First-principles data

| formula | symmetry | system | method | remark | result | lab value |
|---|---|---|---|---|---|---|
| NiGe | P213 | - | PBEsol+DMFT | - | largest long-lived d-shell local moment in the paramagnetic state 0.037 Bohr magnetons; largest instantaneous d-electron local moment 0.974 Bohr magnetons; mass enhancement m*/m 1.188 | - |
| monoclinic Sn2CrTe6 | No. 12 | - | HSE06 hybrid DFT | - | maximum site-projected spin moment 3.322 Bohr magnetons | - |
| cubic MnCo2In | No. 225 | - | GGA-PBEsol | without LO-TO splitting | ω_max(Γ) 250 cm-1 | - |
| KRhBr6 | R-3 | - | GGA-PBEsol | doubtful: a missing or small moment may come from starting with too little spin, or none | electronic DOS in a window of about ±0.2 eV centered on the Fermi energy 0.970 states/eV per atom | - |
| HBr phase III | Cmc21 | -2.4% biaxial strain in the (001) plane | r2SCAN+D3(BJ) | - | calculated direct band gap 5.196 eV | - |
| trigonal CoCu | No. 164 | under 10 GPa | PBEsol+SOC | - | magnetization M 0.77 μB/atom | - |
| rhombohedral IrTe6Br3 | No. 167 | uniaxial strain ∥ [0001]: -0.75% | r2SCAN+rVV10 | - | lattice constant a 14.82 Å; c 9.771 Å; ρ 6.416 g/cm3; mean nearest-neighbor separation 2.753 Å; shortest Ir–X distance (X in the first shell) 2.678 Å; maximum first-shell bond length around iridium 2.678 Å | unstrained IrTe6Br3 (R-3c): a = 14.624, c = 9.848 Å (X-ray cell quoted from ICSD 423673) |
| monoclinic TaWS5 | No. 15 | under 4.5 GPa | GGA-PBEsol | - | electronic DOS in a window of about ±0.4 eV centered on the Fermi energy 0.509 states/eV per atom | - |
| Sn2SeTe | P21/m | - | rev-vdW-DF2 | - | ρ 6.134 g/cm3; mean nearest-neighbor separation 2.915 Å; lattice constant a 4.517 Å; b lattice parameter 4.365 Å; c 12.31 Å; conventional-cell β 98.02 deg | - |
| bcc iron | No. 229 | uniaxial strain ∥ [111]: -1.6% | GGA-PBEsol | - | magnetization M 2.08 μB/atom | unstrained Fe (Im-3m): saturation moment per atom = 2.22 μB (from saturation magnetisation) |
| orthorhombic MnPd5 | No. 38 | - | SOGGA | - | electronic DOS in a window of about ±0.4 eV centered on the Fermi energy 1.303 states/eV per atom; maximum site-projected spin moment 3.822 Bohr magnetons | - |
| C16H28N2O2Zn | C2 | - | DFT-LDA | doubtful: it includes the strain energy of another functional's geometry | E_f -0.29 eV per atom | - |